DFT results

When W6IrAl [Pm-3, No. 200] is calculated with PET-OMat-S (machine-learned potential), the mean atomic volume is 15.8 Å^3/atom.
We ran rSCAN on D022 MoNi3 [I4/mmm] and found that its mean atomic volume is 11.5 Å^3/atom. Experiment gives MoNi3 (Pmmn) a volume of 11.90 Å³/atom (diffraction).
We ran DFT-PBEsol on MoNi2P2 [P-3m1, No. 164] (remark: without LO-TO splitting) and found that its top zone-centre optical mode is 431 1/cm.
We ran DFT-r2SCAN on Be2Cd2Se3S [Cm, No. 8] (cell parameters taken from Be2Zn2Se3S) and found that its total (electronic + ionic) dielectric constant is 8.6.
When GaAl2N2P [Cm, No. 8] ((100) plane strained biaxially by -1.2%) is calculated with DFT-r2SCAN, the maximum first-shell bond length around gallium is 2.000 Å and the relative change in the (100) interplanar spacing is 0.671 %.
We ran DFT-HSE06 on Ti6Nb2VZn3 [Cmmm, No. 65] ((001) biaxial strain, ε_∥ = +2.4%, ε_⊥ = 0) and found that its calculated bandgap is 0.00 eV.
When MgCd2Hg2S5 [R3m, No. 160] is calculated with BEEF-vdW, the CBM effective mass is 0.09 m_e.
When BaSr3In4N4 [I4mm, No. 107] is calculated with DFT-r2SCAN, the ΔE_f is -0.57 eV atom⁻¹.
When RbCsI2S6 [Pm, No. 6] is calculated with DFT-PBEsol, the Voigt–Reuss–Hill shear modulus is 9.04 GPa, the modulus of elasticity (Hill average) is 22.27 GPa, the ν_VRH is 0.232, the isotropic aggregate V_P is 2.645 km/s and the shear sound speed (polycrystalline) is 1.563 km/s.
When BeZn2STeSe [C2, No. 5] is calculated with r2SCAN+D3(BJ), the CBM effective mass is 0.21 m_e.
We ran DFT-PBEsol on LiTaTe2 [P63/mmc, No. 194] and found that its lowest optical phonon frequency at Γ (imaginary shown as negative) is 31.39 1/cm.
We ran DFT (LDA) on Co7Al [Fm-3m] (+1.5% uniaxial strain along [001]) and found that its net magnetic moment μ is 1.07 Bohr magnetons per atom.
When HgRhNiIn [F-43m, No. 216] is calculated with MS-B86bl, the ΔE_f is -0.04 eV atom⁻¹.
When TiTaP [Pmmn, No. 59] is calculated with rVV10, the electronic density of states near the Fermi level (within about 0.2 eV) is 0.547 states/eV per atom.
When wurtzite GaP [P63mc] (at 2 GPa) is calculated with DFT-PBEsol, the lowest optical phonon frequency at Γ (imaginary shown as negative) is 71.20 1/cm, the average electronic part of the relative permittivity is 10.25 and the polarization-averaged long-wavelength refractive index is 3.201. Experiment gives GaP (F-43m) at ambient pressure a refractive index of 3.02. Experiment gives GaP (cubic, F-43m) at ambient pressure an electronic permittivity of 8.8.
When TaNb3P2N2 [Cm, No. 8] is calculated with r2SCAN+rVV10, the E_mix (ref. TaNb3P4 and TaNb3N4, both Cm) is 261.9 meV/atom.
When Al3GaSi2O10 [Pnn2, No. 34] is calculated with DFT-r2SCAN, the total (electronic + ionic) dielectric constant is 7.7.
When Ti2ZnGe3 [Amm2] is calculated with TASK, the electronic density of states near the Fermi level (within about 0.2 eV) is 0.440 states/eV per atom.
When Ba3Sc2O6 [I4/mmm, No. 139] is calculated with DSH, the calculated smallest valence-to-conduction band gap at the same k-point is 4.876 eV.
When Co2SiGe2 [P-3m1, No. 164] is calculated with DFT-r2SCAN (remark: without LO-TO splitting), the top zone-centre optical mode is 330 1/cm.
When AgCd2InS4 [I-42m, No. 121] is calculated with DFT (LDA), the mean atomic volume is 23.4 Å^3/atom.
We ran r2SCAN+rVV10 on SnTiS2Se2 [P3m1, No. 156] (at a pressure of 8 GPa) and found that its calculated bandgap is 0.00 eV.
We ran rev-vdW-DF2 on LaPt4Al3 [R-3m, No. 166] ((11-20) plane strained biaxially by +1.5%) and found that its electronic density of states near the Fermi level (within about 0.2 eV) is 0.276 states/eV per atom.
We ran DFT-PBEsol on AuCl [I41/amd] and found that its second-order elastic constant C13 is 14.65 GPa, its second-order elastic constant C33 is 39.39 GPa, its second-order elastic constant C44 is 1.56 GPa, its ν_VRH is 0.417, its isotropic aggregate V_P is 1.679 km/s and its shear sound speed (polycrystalline) is 0.632 km/s.
When Sr2MnPbTe4 [P2/m, No. 10] is calculated with PBEsol+DMFT, the maximum long-time d-shell magnetic moment in the paramagnetic phase is 4.874 μ_B and the largest unscreened (instantaneous) d-shell local moment is 4.887 μ_B.
When Na4Ag2Br3Cl3 [Amm2, No. 38] is calculated with DFT-PBEsol, the bulk modulus B_0 is 31 GPa.
We ran HSE06@PBE on SiSe2 [I-42d] (on the lattice of GeSe2) and found that its calculated smallest valence-to-conduction band gap at the same k-point is 3.379 eV.
When ZnHfN2 [I-42d, No. 122] is calculated with DFT-r2SCAN, the orientation-averaged phonon thermal conductivity at 300 K is 21.58 W/(m K), the phonon thermal conductivity κ_ph in the plane normal to c at 300 K is 20.83 W/(m K), the κ_L along the c axis at 300 K is 23.09 W/(m K) and the average κ_L at 300 K (isotopically pure) is 22.84 W/(m K).
When Ga4Se3S [P63mc, No. 186] is calculated with r2SCAN+D3(BJ), the lowest optical phonon frequency at Γ (imaginary shown as negative) is 12.52 1/cm.
When NaLa2TaO6 [P21/c] (+3% uniaxial strain along [100]) is calculated with HISS, the calculated bandgap is 6.51 eV.
We ran AM05 on brookite TiO2 (sheared by +2.25% between the [100] and [001] axes) and found that its calculated bandgap is 2.33 eV. Experimentally, unstrained TiO2 (brookite, Pbca) has a band gap of 3.2 eV.
When MgGa2Se3Te [P1] (+0.75% uniaxial strain along [010]) is calculated with SevenNet-0+D3(BJ) (machine-learned potential), the mean atomic volume is 26.0 Å^3/atom.